Computed values

| Formula | Space group | System | Method | Remark | Result | expt. |
|---|---|---|---|---|---|---|
| ordered Ga$_{0.5}$Al$_{0.5}$Sb | #8 | neutral Al-on-Ga antisite defect ($\mathrm{Al_{Ga}}$) (site 1 of 3), 36-atom host supercell, chemical potentials taken from the elemental phases | LDA | - | defect formation energy -0.05 eV | - |
| trigonal tellurium | #154 | substitutional Bi ($\mathrm{Bi_{Te}}$), +1% biaxial strain in the (0001) plane, 1/27 doping | PBE+D3(BJ) | doubtful: the k-mesh, or the interpolation on it, may be too coarse | lattice parameter c 6.011 Å; average bond length at the dopant site (2 nearest neighbors) 3.011 Å; relative variation of the volume per atom 0.006 % | - |
| Ge$_{2}$Ru | - | (111)-oriented film, ≈14 Å thick, Ge → Ag substitution at the outermost Ge sites | LDA | - | density of states within about 0.2 eV of the Fermi energy 0.451 states/eV per atom | - |
| I$_{2}$SSb$_{2}$Se | #31 | - | RPBE | - | reciprocal of the direction-averaged inverse hole effective mass 0.770 m0 | - |
| O$_{6}$Pb$_{2}$VY | #38 | - | PET-OMat-S (machine-learned potential) | without LO-TO splitting | ω$_{max}$(Γ) 821 cm^-1 | - |
| TiBi2AlO6 | R-3 | (11-20) surface, 11.1 Å film | PBEsol | - | valence band maximum below the vacuum level 4.71 eV | - |
| Ta6C2N | P312 | neutral C vacancy (site 2 of 2), 27-atom cell | SCAN | - | density of states within about 0.4 eV of the Fermi energy 0.348 states/eV per atom | - |
| Bi$_{2}$O$_{2}$Se (bismuth oxyselenide) | #139 | - | PBE | - | cell length a 3.925 Å; lattice parameter c 12.39 Å | a = 3.88, c = 12.16 Å (tetragonal layered) |
| Ag$_{11}$CuSn$_{4}$ | #42 | substitutional Ga impurity at the Sn site ($\mathrm{Ga_{Sn}}$) (site 1 of 2), 1/8 substitution | r2SCAN | - | density of states within about 0.4 eV of the Fermi energy 0.266 states/eV per atom | - |
| GaInO3 | R-3 | - | PBE0@PBE | - | calculated lowest direct band-gap energy E$_{dir}$ 4.271 eV | GaInO3 (β-Ga2O3 type, C2/m): band gap 3.3 eV (approximate) |
| ordered Na$_{0.625}$Li$_{0.375}$F | #139 | - | PBE+D3(BJ) | doubtful: it includes the strain energy of another functional's geometry | formation energy referenced to the Fm$\bar{3}$m phases of LiF and NaF 60.42 meV/atom | - |
| Bi$_{2}$GeTe$_{4}$ | #166 | free-standing 2D crystal, 1-layer | rev-vdW-DF2 | - | reciprocal of the direction-averaged inverse hole effective mass 0.608 m0 | - |